Simulation summary

Crystal, Space group, System, Theory, Calculated band gap [eV], experimental value
B1 lead monoselenide, -, +2.25% shear strain between [110] and [001], rVV10, 0.22, "unstrained PbSe (Fm-3m): band gap = 0.27 eV (powder, diffuse reflectance)"
Au, Fm-3m, -, HSE12s, 0.00, "band gap = 0 eV (a metal, no gap)"